Simulation summary

NbNi$_7$ (Fm$\bar{3}$m, No. 225) was studied in MACE-MPA-0 (machine-learned potential), where its volume equals 11.8 Å³/atom. Within HSE06 hybrid DFT, BaPtGe2 (R-3m) is found to have a computed band gap of 0.00 eV. CsCN (Cc) (at 0.5 GPa) was studied in DFT (PBEsol), where its bulk modulus equals 15 GPa. Within DFT (PBEsol), HfPdNiAl (P6$_3$mc, No. 186) is found to have a volume of 15.3 Å³/atom. AlNbRu$_4$Co$_2$ (Pmm2, No. 25) was studied in SevenNet-0 (machine-learned potential) (remark: doubtful: it relaxed to a cell whose proportions differ from the given one's by over 8%; without LO-TO splitting), where its highest zone-center phonon equals 297 cm-1. Within HSE12s, MgV$_5$O$_{12}$ (C2, No. 5) (ε_[100] = -2%, uniaxial) is found to have a largest spin moment on one atom of 2.290 μB, an energy relative to the unstrained cell of 1.558 meV/atom and a uniaxial stress, positive in tension of -1.872 GPa. NaCdPbSb (F$\bar{4}$3m, No. 216) was studied in MACE-MPA-0 (machine-learned potential), where its elastic constant C11 equals 28.76 GPa, its elastic constant C12 equals 30.69 GPa and its elastic constant C44 equals 11.36 GPa. Within r2SCAN meta-GGA, MnFe$_2$Ni (P4/mmm, No. 123) (biaxially strained by +0.8% in the (001) plane) (remark: doubtful) is found to have a volume of 12.2 Å³/atom. GeSSe (Ima2, No. 46) was studied in r2SCAN+D3(BJ), where its volume equals 27.8 Å³/atom. Within r2SCAN meta-GGA, Au$_8$In (I4/mmm, No. 139) (ε_[110] = -2.25%, uniaxial) is found to have a volume of 17.9 Å³/atom. Sr$_2$LuBiO$_6$ (C2/m, No. 12) (biaxially strained by +0.8% in the (010) plane) was studied in HSE06 hybrid DFT, where its volume equals 14.7 Å³/atom. V4Nb (R-3m) was studied in MACE-MPA-0 (machine-learned potential), where its elastic constant C44 equals 44.65 GPa, its Poisson's ratio (Hill average) equals 0.441, its longitudinal speed of sound in a polycrystal equals 5.206 km/s, its transverse speed of sound in a polycrystal equals 1.698 km/s and its elastic Debye temperature equals 236.5 K. Within HISS, K$_5$AgO$_2$Se (P4/mmm, No. 123) (ε_[001] = -2%, uniaxial) is found to have an electron effective mass of 1.09 m_e. Within SevenNet-0 (machine-learned potential), Li$_2$CdGe (Fm$\bar{3}$m, No. 225) is found to have a volume of 16.8 Å³/atom. Within PBEsol+DMFT, BaMg2LaFe (P4/mmm) (P4/mmm order) is found to have a computed band gap of 0.00 eV. RuCu$_3$Al$_8$ (C222, No. 21) (+3.6% biaxial strain in (010), no Poisson relaxation) was studied in MACE-MPA-0 (machine-learned potential), where its energy relative to the unstrained cell equals 27.57 meV/atom and its mean in-plane stress, positive in tension equals 7.184 GPa. Within HSE06 hybrid DFT, Hg3Zn2S5 (R3m) (remark: doubtful: it includes the strain energy of another functional's geometry) is found to have a formation energy of -0.47 eV/atom. Within PET-OMat-S (machine-learned potential), Ir2Co5Ni3 (P3m1) is found to have an elastic constant C44 of 79.61 GPa, a Poisson's ratio (Hill average) of 0.292, a longitudinal speed of sound in a polycrystal of 5.332 km/s, a transverse speed of sound in a polycrystal of 2.887 km/s and an elastic Debye temperature of 420.5 K. Within HSE06 hybrid DFT, SrGeV$_2$O$_8$ (P$\bar{3}$, No. 147) is found to have a computed smallest direct gap of 4.851 eV. Within DFT (PBEsol), Ba$_2$Sc$_2$Sn$_2$O (I4/mmm, No. 139) is found to have a volume of 26.6 Å³/atom. Within DFT (PBEsol), Ir2Pb (Pnma) is found to have an elastic Debye temperature of 214.7 K. Pt$_6$Pd$_5$Si (Cmmm, No. 65) was studied in HSE06 hybrid DFT, where its density of states within about 0.4 eV of the Fermi level equals 0.804 states/eV per atom. Within rev-vdW-DF2, Sn$_2$HfF$_8$ (C2/m, No. 12) is found to have a lattice constant a of 10.22 Å, a lattice constant b of 7.622 Å, a lattice constant c of 5.057 Å, a density of 5.034 g/cm³, a mean distance to the nearest neighbour of 2.069 Å and a β of the conventional cell of 108.0 °. Within r2SCAN+SOC, In$_3$As$_2$Sb (Immm, No. 71) (remark: doubtful: it includes the strain energy of another functional's geometry) is found to have a formation energy of -0.11 eV/atom. When NbC (Fm-3m) is measured, the shear modulus is 198 GPa (room-temperature experiment of Brown et al. 1966) and the Young's modulus is 580 GPa. When NbC (fcc, Fm-3m) is measured, the Poisson's ratio is 0.21. Within HISS, NbC (P63/mmc) is found to have a density of states within about 0.4 eV of the Fermi level of 0.304 states/eV per atom, a shear modulus (Hill average) of 174.7 GPa, a Young's modulus (Hill average) of 448.4 GPa, an energy relative to the rocksalt structure of 20.15 meV/atom, a Poisson's ratio (Hill average) of 0.284 and a longitudinal speed of sound in a polycrystal of 8.518 km/s. Within r2SCAN+SOC, Pd2UGe2 (I4/mmm) is found to have a magnetic moment of 0.00 μB/atom. Within r2SCAN meta-GGA, Mn$_3$SeO$_8$ (P2, No. 3) (remark: not the ground state) is found to have a volume of 9.7 Å³/atom. Pd$_2$S$_3$ (R$\bar{3}$m, No. 166) was studied in PET-OMat-S (machine-learned potential) (remark: doubtful: it includes the strain energy of another functional's geometry), where its formation energy equals -0.16 eV/atom. Experiment gives ZnSiAs2 (I-42d) a = 5.606 Å and a density of 4.7 g/cm³ (chalcopyrite). Within HSE06 hybrid DFT, chalcopyrite zinc silicon arsenide is found to have a lattice constant a of 5.624 Å, a lattice constant c of 10.92 Å, a density of 4.679 g/cm³, a mean distance to the nearest neighbour of 2.387 Å, a shortest distance from Zn to its first shell of neighbours of 2.464 Å and a longest distance from Zn to its first shell of neighbours of 2.464 Å. Within rev-vdW-DF2, LaInS$_3$ (Cmc2$_1$, No. 36) is found to have a formation energy of -1.42 eV/atom. CoGe$_2$ (cobalt digermanide) (P4$_2$/mnm, No. 136) was studied in r2SCAN meta-GGA, where its volume equals 16.5 Å³/atom. Ba$_4$As$_2$S (Fd$\bar{3}$m, No. 227) (fixed Ba$_4$P$_2$S cell) was studied in DFT (PBEsol), where its computed band gap equals 0.79 eV.